MS0 run on LaAgOS (Cmme) finished: energy of formation = -2.16 eV per atom
DFT (r2SCAN) run on NbTiN (P4/nmm, No. 129) finished: density of states within about 0.2 eV of the Fermi level = 0.348 states/eV per atom, Drude plasma energy (mean over directions) = 5.239 eV, Drude plasma energy (in the basal plane) = 6.303 eV, Drude plasma energy (along c) = 1.700 eV, resistivity times mean free path, ρλ (mean over directions) = 12.94 10⁻¹⁶ Ω m², resistivity times mean free path, ρλ (in the basal plane) = 9.072 10⁻¹⁶ Ω m²
optB88-vdW run on ScGaTe3 (Cmc21, No. 36) (remark: doubtful: the gap is so narrow that the bands may be inverted) finished: mean electron mass = 0.34 electron masses
BLYP run on fct CoPt finished: net moment = 1.13 μB per atom [experiment: net moment = 1.2 μB/atom]
rSCAN run on ordered Rb0.5Na0.5Br (P4/nmm, No. 129) finished: calculated band gap = 4.06 eV
r2SCAN+SOC run on HfZr3CN2 (Imm2, No. 44) finished: calculated band gap = 0.00 eV
M11-L run on Fr2NbSeBr5 (I4mm) finished: calculated smallest direct gap = 1.665 eV
DFT (PBEsol) run on Cs2Na3LiF6 (C2, No. 5) (remark: doubtful) finished: hole mass (harmonic mean over directions) = 2.100 m_e
r2SCAN+D3(BJ) run on 2H-NbS2 (P63/mmc), +2.4% biaxial strain in the (0001) plane finished: density of states within about 0.2 eV of the Fermi level = 0.992 states/eV per atom, energy relative to the unstrained cell = 17.23 meV/atom, mean in-plane stress, positive in tension = 5.590 GPa
DFT (r2SCAN) run on V3Ag4 (P6/mmm, No. 191) finished: density = 8.957 g/cm³, mean distance to the nearest neighbour = 2.573 Å, lattice constant a = 4.828 Å, lattice constant c = 5.367 Å, mean distance from the Ag site to its first shell of neighbours = 2.947 Å
DFT (LDA) run on MgBe2Se3 (Cc, No. 9) (remark: doubtful: it includes the strain energy of another functional's geometry) finished: energy of formation = -0.91 eV per atom
WC run on Nb2VRh (P4/mmm), +1.5% biaxial strain in the (001) plane finished: volume = 15.7 Å³ per atom
SevenNet-0 (machine-learned potential) run on AgNaSn2I6 (R3, No. 146) finished: bulk modulus = 11 GPa
DFT (r2SCAN) run on Hg4SiGe3Te4 (P3m1, No. 156), under biaxial strain of -2.25% in the (0001) plane (remark: doubtful) finished: energy relative to the unstrained cell = 2.959 meV/atom
rVV10 run on ordered VSe0.75S1.25 (Cm, No. 8) finished: lowest optical phonon at the zone centre (negative if imaginary) = 98.47 cm⁻¹
AM05 run on Zr6CN5 (R32, No. 155) finished: density of states within about 0.4 eV of the Fermi level = 0.596 states/eV per atom
PET-OMat-S (machine-learned potential) run on RbNaZnSe2 (I-4m2, No. 119) finished: energy of formation = -0.91 eV per atom
MACE-MPA-0 (machine-learned potential) run on V2GaC (R3m, No. 160) (remark: without LO-TO splitting) finished: top optical phonon = 524 cm⁻¹
WC run on HgIn4P4Se (R3m, No. 160) (remark: doubtful: it includes the strain energy of another functional's geometry) finished: energy of formation = -0.24 eV per atom
DFT (PBEsol) run on ZnAgSb (P4/nmm) finished: energy of formation = 0.05 eV per atom
r2SCAN-L run on WAlO4 (C2/m, No. 12), under biaxial strain of -1% in the (010) plane finished: calculated smallest direct gap = 1.373 eV
PET-OMAD-S (machine-learned potential) run on Sr3Hg2Mg2P4 (P-3m1) finished: shear modulus (Hill average) = 29.77 GPa, Young's modulus (Hill average) = 74.91 GPa, elastic constant C11 = 97.07 GPa, elastic constant C12 = 34.04 GPa, elastic constant C13 = 34.38 GPa, elastic constant C33 = 70.36 GPa
hybrid DFT (HSE06) run on Mg2In2O5 (R3m, No. 160) finished: calculated band gap = 2.95 eV
hybrid DFT (HSE06) run on ordered PdIn0.5Ga0.5 (P4/mmm, No. 123) finished: shear modulus (Hill average) = 39.46 GPa, Young's modulus (Hill average) = 107.9 GPa, elastic constant C11 = 173.9 GPa, elastic constant C12 = 121.3 GPa, elastic constant C13 = 114.5 GPa, elastic constant C33 = 172.9 GPa
DFT (LDA) run on LaAuSe2 (C2/m, No. 12), under biaxial strain of -3% in the (001) plane finished: calculated band gap = 0.56 eV
DFT (r2SCAN) run on In2GaAlAs4 (Pmm2, No. 25) finished: lowest optical phonon at the zone centre (negative if imaginary) = 49.30 cm⁻¹, mean lattice thermal conductivity at 300 K = 16.88 W/(m K), mean lattice thermal conductivity at 300 K with a single isotope of each element = 16.96 W/(m K)
DFT (PBEsol) run on NaZr2BiTe2 (R-3m) finished: calculated band gap = 0.00 eV
DFT (r2SCAN) run on Ga5AlN6 (Cmmm, No. 65), under biaxial strain of +2% in the (001) plane finished: energy relative to the unstrained cell = 8.047 meV/atom, mean in-plane stress, positive in tension = 6.675 GPa
DFT (PBEsol) run on K2SnH6 (P-3m1, No. 164) finished: elastic Debye temperature = 308.1 K
SevenNet-l3i5 (machine-learned potential) run on NaIBr2 (R-3m, No. 166) finished: elastic constant C44 = 0.96 GPa, Poisson's ratio (Hill average) = 0.405
hybrid DFT (HSE06) run on Ta4Au (I4/m, No. 87) finished: lowest optical phonon at the zone centre (negative if imaginary) = 101.4 cm⁻¹
SG4 run on La3Bi2Se (Immm) finished: density of states within about 0.2 eV of the Fermi level = 0.372 states/eV per atom